{"formula": "tetragonal Na3SeO4F", "sg": "I4/mcm, No. 140", "xc": "GGA-PBEsol", "V/N [Å^3/atom]": 12.9}
{"formula": "monoclinic pentacopper silicide (Cu5Si)", "sg": "C2/m, No. 12", "xc": "r2SCAN meta-GGA", "V/N [Å^3/atom]": 11.6}
{"formula": "SrNiP6", "sg": "C2/m", "xc": "GGA-PBEsol", "V/N [Å^3/atom]": 18.9}
{"formula": "Cs2LaInI6", "sg": "P4/mmm", "xc": "r2SCAN meta-GGA", "V/N [Å^3/atom]": 54.3}
{"formula": "monoclinic Zn2Hg3S2Te3", "sg": "Cm, No. 8", "xc": "r2SCAN meta-GGA", "V/N [Å^3/atom]": 28.5}
{"formula": "tetragonal strontium zinc oxide (SrZnO2)", "sg": "P4/mmm, No. 123", "xc": "GGA-PBEsol", "V/N [Å^3/atom]": 13.6, "expt.": "SrZnO2 (Pnma): volume 13.90 Å³/atom (diffraction)"}
{"formula": "hexagonal LiO", "sg": "P63/mmc", "xc": "MACE-MPA-0 (machine-learned potential)", "V/N [Å^3/atom]": 8.7, "expt.": "volume 8.37 Å³/atom (diffraction)"}
{"formula": "B3N2P", "sg": "Fmm2", "xc": "PET-OMat-S+D3(BJ) (machine-learned potential)", "V/N [Å^3/atom]": 11.3}
{"formula": "tetragonal HfCuSi2", "sg": "P4/nmm, No. 129", "xc": "BLYP", "V/N [Å^3/atom]": 16.2}
{"formula": "monoclinic Ga2Al6P6BiSb", "sg": "Cm, No. 8", "xc": "GGA-PBEsol", "V/N [Å^3/atom]": 22.6}
{"formula": "orthorhombic copper(II) fluoride (CuF2)", "sg": "Cmce, No. 64", "xc": "rVV10", "remark": "not the ground state", "V/N [Å^3/atom]": 11.9, "expt.": "CuF2 (P21/c): volume 11.57 Å³/atom (diffraction)"}
{"formula": "triclinic C16H4F10N4", "sg": "P-1, No. 2", "case": "at 4 GPa", "xc": "r2SCAN+rVV10", "V/N [Å^3/atom]": 9.0, "expt.": "C16H4F10N4 (P-1) at ambient pressure: volume 10.82 Å³/atom (100 K, diffraction)"}
{"formula": "orthorhombic TiWMoCo", "sg": "Imm2, No. 44", "xc": "SOGGA11", "V/N [Å^3/atom]": 15.0}
{"formula": "rhombohedral In7GaN5Sb3", "sg": "R3m, No. 160", "xc": "PET-MAD-S 1.6 (machine-learned potential)", "V/N [Å^3/atom]": 21.1}
{"formula": "rhombohedral Ni7Co", "sg": "R-3m, No. 166", "xc": "r2SCAN meta-GGA", "V/N [Å^3/atom]": 10.7}
{"formula": "tetragonal MgSnBi2", "sg": "I-42d, No. 122", "xc": "r2SCAN meta-GGA", "V/N [Å^3/atom]": 37.6}